DFT results

HSE predicts that cubic Ba₃Sc₂Te₂O₁₂ (Pn-3m) has a calculated minimum direct band gap of 4.47 eV.

HSE gives monoclinic rhenium oxide Re₂O₇ (P2₁/c) a calculated minimum direct band gap of 4.30 eV.

HSE predicts that monoclinic yttrium zinc nitride Y₂Zn₃N₄ (P2₁/m) has a calculated minimum direct band gap of 2.60 eV and a calculated band gap including spin-orbit coupling of 2.60 eV.

r2SCAN+U predicts that Ti3SnNb2O13 (P2/m) has a calculated minimum direct band gap of 3.04 eV.

HSE predicts that monoclinic KInGe₄Se₉S (C2) has a calculated minimum direct band gap of 2.92 eV and a calculated band gap including spin-orbit coupling of 2.71 eV.

HSE gives hexagonal rubidium rhodium iodide Rb₃Rh₂I₉ (P6₃/m) a calculated minimum direct band gap of 1.75 eV and a calculated band gap including spin-orbit coupling of 1.47 eV.

r²SCAN predicts that orthorhombic lanthanum aluminum nitride LaAlN₂ (Pnma) has a calculated minimum direct band gap of 1.54 eV.

HSE gives orthorhombic ScOI (Pmmn) a calculated minimum direct band gap of 3.35 eV and a calculated band gap including spin-orbit coupling of 3.10 eV.

HSE gives tetragonal Cs₂MgBr₂Cl₂ (I4/mmm) a calculated minimum direct band gap of 5.72 eV.

r2SCANh gives calcium ferrite-type SrIn₂O₄ a calculated minimum direct band gap of 3.50 eV, a calculated band gap including spin-orbit coupling of 3.44 eV and a ρ_calc of 6.87 g cm⁻³. In experiments on SrIn2O4 (Pnma), the band gap is 3.67 eV (orthorhombic, powder, diffuse reflectance).

HSE gives monoclinic cesium cadmium indium sulfide CsCdInS₃ (C2/c) a calculated minimum direct band gap of 3.00 eV and a calculated band gap including spin-orbit coupling of 2.97 eV.

HSE gives MgCdZn3O5 (Pna21) a calculated minimum direct band gap of 2.50 eV, a ρ_calc of 5.41 g cm⁻³ and a decomposition energy (negative if stable) of 31 meV per atom.